DFT results

PdNi3 [Imm2], spins ferromagnetic by DFT-PBEsol → density of electronic states g(E) within roughly 0.4 eV on either side of the Fermi level 1.657 states/eV per atom, spin polarisation near the Fermi level -65.98 %, highest spin moment of any atom 0.688 μ_B
Cd6MgS7 [R3m], (0001) biaxial strain, ε = -0.75% by PET-OMat-S (machine-learned potential) → ΔE vs. the undeformed cell 0.771 meV per atom, direction-averaged in-plane stress σip (positive for tension) -0.667 GPa
TiIr [P4/mmm], +1.6% uniaxial strain along [110], other dimensions held by SevenNet-0 (machine-learned potential) → ΔE vs. the undeformed cell 3.288 meV per atom, axial stress under uniaxial loading (tensile positive) 4.335 GPa
titanium(II) sulfide [P-6m2], (11-20) biaxial strain, ε = +2.4% by DFT-r2SCAN → a 3.314 angstrom, unit-cell edge length c 3.294 angstrom, theoretical density 4.322 g/cm³, mean nearest-neighbour distance 2.502 angstrom, shortest Ti–neighbor distance in the first coordination shell 2.502 angstrom, first-shell Ti bond distance (max.) 2.528 angstrom [lab value: unstrained TiS (P-6m2): a = 3.287, c = 3.21 Å (powder); unstrained TiS (P63/mmc): density = 4.57 g/cm³ (x-ray)]
AgSrTeCl [P4/nmm] by DFT-PBEsol → mean atomic volume 25.5 Å3/atom
ZnBeSiGeAs4 [P1] by AK13 → hole effective mass mh* harmonically averaged over directions 0.284 mₑ
YBaGe2 [Cmcm] by WC → calculated electronic band gap 0.00 eV
CuNbO3 [C2/m], +4.5% uniaxial strain along [100], other dimensions held by DFT-PBEsol → calculated electronic band gap 1.00 eV [lab value: unstrained CuNbO3 (C2/m): band gap = 2.0 eV]